Simulation summary

We ran PET-MAD-S 1.6 (machine-learned potential) on CuAgBaSi (space group R3m) (remark: without LO-TO splitting) and found that its maximum zone-center phonon frequency (no LO-TO splitting) is 255 cm-1.

We ran Stillinger-Weber (force field) on ordered Hg0.5Zn0.5Se (space group P63mc) and found that its C44 is 17.42 GPa, its VRH Poisson's ratio is 0.331, its aggregate compressional wave velocity VP is 3.574 km s⁻¹, its transverse acoustic velocity vT in polycrystalline form is 1.798 km s⁻¹ and its Debye temperature derived from elastic moduli is 204.5 K.

We ran HSE on Ga2PtV (space group P4/mmm) (remark: without LO-TO splitting) and found that its maximum zone-center phonon frequency (no LO-TO splitting) is 277 cm-1.

When ordered Cd0.5Hg0.5Se0.5Te0.5 (space group Pm) is calculated with WC, the polycrystalline shear modulus in the Voigt-Reuss-Hill approximation is 12.70 GPa, the Young's modulus (Voigt–Reuss–Hill average) is 35.05 GPa, the VRH Poisson's ratio is 0.380, the aggregate compressional wave velocity VP is 3.105 km s⁻¹, the transverse acoustic velocity vT in polycrystalline form is 1.366 km s⁻¹ and the Debye temperature derived from elastic moduli is 145.1 K.

When ordered Ga0.8Al0.2Sb0.8As0.2 (space group Imm2) is calculated with rMS-RPBEl, the calculated band gap Eg is 0.22 eV.

When Ag4PtPd4 (space group I4/mmm) is calculated with HISS, the electronic density of states near the Fermi level (within about 0.2 eV) is 0.323 states/eV per atom.

When LaIn2BiTe6 (space group Cm) is calculated with rVV10, the average volume per atom is 35.8 Å3/atom.

When indium niobate (space group Cmmm) is calculated with SCAN+rVV10, the ΔEf is -2.55 eV/atom.

We ran GGA-PBEsol on TiTaAuC (space group R3m) and found that its C13 is 148.3 GPa, its C33 is 331.9 GPa, its C44 is 59.93 GPa, its direction-averaged Drude plasma frequency is 1.823 eV, its ħω_p,ab is 1.994 eV and its c-axis Drude plasma frequency is 1.420 eV.

When YAu5 (space group P4/mmm) is calculated with PET-OMAD-S (machine-learned potential), the average volume per atom is 18.6 Å3/atom.

We ran DFT-LDA on Ta2InC (space group R3m) and found that its electronic density of states near the Fermi level (within about 0.2 eV) is 0.399 states/eV per atom and its mean Fermi velocity ⟨vF⟩ is 4.953 10⁵ m/s.

We ran CHGNet 0.3.0 (machine-learned potential) on ordered GaSb0.75P0.25 (space group P-43m) (-4.5% axial strain in the [111] direction) and found that its average volume per atom is 26.7 Å3/atom.

When ZnRhSc2 (space group Fm-3m) is calculated with BLYP, the electronic density of states near the Fermi level (within about 0.2 eV) is 0.636 states/eV per atom and the mean Fermi velocity ⟨vF⟩ is 5.074 10⁵ m/s.

When ZrSe2Br2 (space group C2/m) (-3.6% biaxial strain in the (001) plane, other dimensions held) is calculated with DD-RSH-CAM+SOC, the calculated lowest direct bandgap is 2.407 eV.

When AlBiO4 (space group Cmmm) is calculated with HSE, the calculated band gap Eg is 1.70 eV.

We ran GGA-PBEsol on Zn3HfCd2 (space group P4/mmm) and found that its wavenumber of the lowest-lying optical phonon at the Brillouin zone centre (negative if imaginary) is 61.30 cm-1.

When ordered In0.75Al0.25As0.5P0.5 (space group Fmm2) is calculated with PET-OMAD-S (machine-learned potential) (remark: without LO-TO splitting), the maximum zone-center phonon frequency (no LO-TO splitting) is 391 cm-1.

When Pb2CsFrF6 (space group Fm-3m) (-1.6% (111) biaxial strain) is calculated with PET-MAD-S 1.6 (machine-learned potential) (remark: without LO-TO splitting), the maximum zone-center phonon frequency (no LO-TO splitting) is 461 cm-1.

When HfZr2C2N (space group P-3m1) is calculated with MS2, the electronic density of states near the Fermi level (within about 0.2 eV) is 0.167 states/eV per atom.

When SiGe2P3 (space group P-1) is calculated with HSE06+D3(BJ), the average volume per atom is 20.1 Å3/atom.

Measurements on CaMoO4 (I41/a) find a volume of 12.98 Å³/atom (diffraction). When scheelite-type calcium molybdate is calculated with r2SCAN+rVV10, the average volume per atom is 12.7 Å3/atom.

When Ca6GeO8 (space group Fm-3m) is calculated with PET-OMat-S+D3(BJ) (machine-learned potential) (remark: without LO-TO splitting), the maximum zone-center phonon frequency (no LO-TO splitting) is 514 cm-1.

We ran GGA-PBEsol on ordered Cd0.2Zn0.8Te (space group P3m1) (+1% (0001) biaxial strain) and found that its average volume per atom is 29.5 Å3/atom.

When ordered Fe2Ga2Si0.5Ge0.5 (space group C2/m) is calculated with r²SCAN (remark: not the ground state), the average volume per atom is 14.3 Å3/atom.